Compound  Symmetry  System  Functional  Result  expt.
ZnSnO2  -  free-standing 2D crystal  PBE+D3(BJ)  formation energy -1.08 eV per atom  -
MnFe2Co2Ni7  Amm2  -2.4% biaxial strain in the (001) plane  GGA-PBEsol  lattice constant a 3.454 Å; lattice constant b 4.785 Å; lattice constant c 14.95 Å; density 9.345 g/cm³; mean distance to the nearest neighbour 2.388 Å; shortest distance from Fe to its first shell of neighbours 2.393 Å  -
Mg2TiO4  P-3m1  on the lattice of Mg2SiO4  GGA-PBEsol  mean distance to the nearest neighbour 1.851 Å; mean distance from the Ti site to its 4 nearest neighbours 1.799 Å  -
ZrSiO4  Cmc21, #36  -  HSE06@PBE  calculated smallest direct gap 6.486 eV  -
SmSI-type HfNCl  -  +0.5% biaxial strain in the (0001) plane  r2SCAN+rVV10  calculated smallest direct gap 2.825 eV  unstrained HfNCl (R-3m): smallest direct gap 4.0 eV (powder, optical spectroscopy)
Bi2Te2Se  -  free-standing 2D crystal, on the lattice of Bi2Te2S  GGA-PBE  calculated band gap 1.09 eV  -
AuInSSe  I212121, #24  -  GGA-PBE  formation energy -0.29 eV per atom  -
CoNiSi2  Pmc21, #26  +3% biaxial strain in the (010) plane  GGA-PBE  volume 12.4 Å³ per atom  -